compound; space group; system; functional; result; experiment
Sc2GaAlO6; P-6m2; -1.5% uniaxial strain along [1-100]; SevenNet-l3i5 (machine-learned potential); "strain energy E_s 1.497 meV atom⁻¹; applied uniaxial stress (σ > 0 for tension) -2.902 GPa"; -
K2CaC2O6; R-3m; -; PBEsol; electron effective mass 0.87 m0; -
trigonal Sn₂SeTe₃; P3m1, No. 156; -; rev-vdW-DF2; "mass density 6.325 g/cm^3; mean distance to the closest neighbouring atom 2.980 Å; unit-cell parameter a 4.078 Å; c 12.75 Å; average of the 6 shortest interatomic distances from the Sn site 3.074 Å"; -
rhombohedral AgNO₃ (lunar caustic); R3c, No. 161; -; PBE+D3; calculated lowest direct band-gap energy E_dir 1.679 eV; -
KInSn2O6; P4/mmm; -; MACE-MPA-0 (machine-learned potential); formation energy per atom -1.5 eV/atom; -
IrCuNiAl3; P4mm; -; PBEsol; "mass density 8.634 g/cm^3; mean distance to the closest neighbouring atom 2.528 Å; unit-cell parameter a 2.944 Å; c 8.774 Å; average of the 14 shortest interatomic distances from the Cu site 2.721 Å"; -
Ba2BiTaO6; C2/m; -1% biaxial strain in the (001) plane; PBEsol; calculated lowest direct band-gap energy E_dir 2.364 eV; Ba2BiTaO6 (R-3): band gap = 3.2 eV (film, 40 nm, optical absorption)
hexagonal RbBiTe₂; P6₃/mmc, No. 194; -; r²SCAN; electron effective mass 0.17 m0; -
HfSi2N4; R3m; -3% biaxial strain in the (11-20) plane, other dimensions held; PBE; electron effective mass 0.49 m0; -
trigonal AlB₂P₂As; P3m1, No. 156; (10-10) in-plane biaxial strain of +2%; MACE-MPA-0 (machine-learned potential); "strain energy E_s 4.810 meV atom⁻¹; half-trace of the in-plane stress tensor (compression negative) 2.521 GPa"; -
hexagonal Sn₃Ge₃N₈; P-6, No. 174; (0001) in-plane biaxial strain of +1%; PBE; volume per atom 15 A^3/atom; -
orthorhombic AuAg₂Sn₃; Cmmm, No. 65; -; PBE+D3(BJ); volume per atom 22 A^3/atom; -
ZnSiO3; Pnma; -; rigid-ion Morse (force field); volume per atom 9 A^3/atom; ZnSiO3 (C2/c): volume = 11.05 Å³/atom (diffraction)
tetragonal Na₂NiO₂; I4/mmm, No. 139; -; r2SCAN0; calculated E_g 5.3 eV; -
monoclinic MgSnO₂; P2₁/m, No. 11; [001], [010] shear strain component = +2.4%; PBE+D3(BJ); "strain energy E_s 1.630 meV atom⁻¹; shearing stress 1.385 GPa"; -
B2 VRu; Pm-3m, No. 221; -; r²SCAN; "N(E) within ~0.2 eV of E_F 1.487 states/eV per atom; ⟨v_F⟩ 3.236 10⁵ m/s"; -